| compound | space group | case | experiment | functional | remark | result |
|---|---|---|---|---|---|---|
| LaScO3 | P21/m | - | - | DFT (r2SCAN) | - | lowest optical phonon frequency at Γ (imaginary shown as negative) 103.5 cm⁻¹ |
| B1 GaN | - | +2% [001] uniaxial strain | unstrained GaN (hexagonal): band gap = 3.4 eV (298 K, direct, approximate) | hybrid DFT (HSE06) | - | calculated band gap Eg 1.70 eV |
| Sn2GeSi5 | No. 35 | - | - | SCAN | - | calculated band gap Eg 0.37 eV |
| NiTeSe | No. 156 | constrained to the PdTeSe lattice | - | DFT-PBEsol | - | in-plane ρ0 × λ (⊥ c) 14.28 10⁻¹⁶ Ω m²; c-axis resistivity–mean free path product 17.94 10⁻¹⁶ Ω m² |
| AlGaCu2Se2S2 | No. 1 | - | - | DFT (LDA) | - | cell volume per atom 19.3 Å³/atom |
| AlScCs2Te4 | No. 5 | - | - | SOGGA11 | doubtful: it relaxed to a cell whose proportions differ from the given one's by over 8% | cell volume per atom 57.6 Å³/atom |
| chalcopyrite GaCuSe2 | No. 122 | - | band gap = 1.63 eV | HSEsol | - | calculated band gap Eg 1.40 eV |
| rhombohedral Ni3C | - | +1% [11-20] uniaxial strain | - | DFT (LDA) | - | DOS within ~0.2 eV of EF 0.648 states/eV per atom |
| NbSr2O4 | No. 139 | at 20 gigapascals | - | HISS | - | calculated band gap Eg 0.00 eV |
| ScGd5TeO12 | No. 1 | - | - | hybrid DFT (HSE06) | - | total magnetic moment per atom 1.84 μB per atom |
| Al4NAs3 | Amm2 | +2% biaxial strain in the (010) plane | - | GFN1-xTB (tight binding) | doubtful: it relaxed to a cell whose proportions differ from the given one's by over 8% | cell volume per atom 18.8 Å³/atom |
| PbSi2CGe2 | No. 44 | - | - | optB88-vdW | - | DOS within ~0.2 eV of EF 0.365 states/eV per atom |
| WMo3V6 | No. 38 | - | - | optB88-vdW | doubtful: it includes the strain energy of another functional's geometry | formation energy from the elements -0.10 eV/atom |
| Al2HgSe2 | No. 166 | constrained to the HgGa2Se2 lattice | - | MN15 | - | calculated direct gap Eg,dir 3.607 eV |
| Al5P3Se3 | No. 25 | - | - | SCAN+rVV10 | - | direction-averaged hole mass mh (harmonic mean) 0.806 m_0 |
| Mo2S2SeTe | No. 8 | (100) in-plane biaxial strain of +2%, no out-of-plane cell relaxation | - | HSE06+D3(BJ) | - | calculated direct gap Eg,dir 1.622 eV; total energy per atom referenced to zero strain 12.36 meV per atom; mean biaxial stress (tension positive) 5.103 GPa |
| RuSi | No. 63 | constrained to the PtSi lattice | unstrained RuSi (P213): band gap = 0.26 eV (electrical transport) | DFT (r2SCAN) | - | calculated band gap Eg 0.00 eV |
| Cu2HgGeTeS2Se | Cm | - | - | TPSS | doubtful: it includes the strain energy of another functional's geometry | E_mix (ref. Cu2HgGeS3Se and Cu2HgGeTe3Se, both Cm) 20.82 meV per atom |
| FeSi | No. 221 | (111) biaxial strain, ε = +2% | - | hybrid DFT (HSE06) | - | cell volume per atom 10.2 Å³/atom |
| ZnIr2V | No. 123 | at 8 gigapascals | - | hybrid DFT (HSE06) | without LO-TO splitting | highest optical phonon frequency at Γ 318 cm⁻¹ |
| ZnAlSbTe | R3m | - | - | AK13 | - | conduction-band effective mass 0.21 m_0 |
| Sb2Se2Te | No. 12 | - | Sb2Se2Te (R3m): volume = 28.79 Å³/atom (diffraction) | rVV10 | - | cell volume per atom 30.1 Å³/atom |
| CuAu2 | No. 139 | - | - | DFT-PBEsol | - | DOS within ~0.2 eV of EF 0.309 states/eV per atom; ⟨vF⟩ 10.32 10⁵ m/s; directionally averaged bare plasma frequency 8.434 eV; ħω_p,ab 8.476 eV; Drude plasma energy ħω_p along the c axis 8.350 eV; direction-averaged resistivity scaling figure of merit (ρ0λ) 8.227 10⁻¹⁶ Ω m² |
| Y4AlGa3O12 | P-1 | - | - | DFT (LDA) | doubtful | direction-averaged hole mass mh (harmonic mean) 3.068 m_0 |
| YLaSbTe | No. 160 | - | - | MACE-MPA-0 (machine-learned potential) | - | bulk elastic modulus 55 GPa |
| AlMnGe | No. 107 | - | AlMnGe (P4/nmm): volume = 15.15 Å³/atom (diffraction) | WC | - | cell volume per atom 12.9 Å³/atom |
| CoKO2 | No. 129 | (001) biaxial strain, ε = +1% | - | DFT-PBEsol | not the ground state | highest spin magnetic moment among all atomic sites 2.664 Bohr magnetons; total energy per atom referenced to zero strain 1.579 meV per atom; mean biaxial stress (tension positive) 1.774 GPa |
| TaKF6 | No. 166 | - | - | DFT (r2SCAN) | - | conduction-band effective mass 6.20 m_0 |
| RhLaSiN | No. 129 | - | - | DFT (r2SCAN) | - | phonon-limited basal-plane resistivity at 300 K 42.63 μΩ·cm; c-axis ρe-ph at 300 K 34.54 μΩ·cm; electron-phonon coupling constant λ 0.597; electron mean free path (EMFP) at 300 K 4.687 nm |
| SnInCu2Ni2 | No. 107 | - | - | DFT (LDA) | - | DOS within ~0.2 eV of EF 0.491 states/eV per atom |
| Zn3Hg2S2Se3 | No. 160 | - | - | WC | - | cell volume per atom 24.0 Å³/atom |
| AlGa2PAs2 | No. 8 | - | - | DFT (r2SCAN) | - | cell volume per atom 21.9 Å³/atom |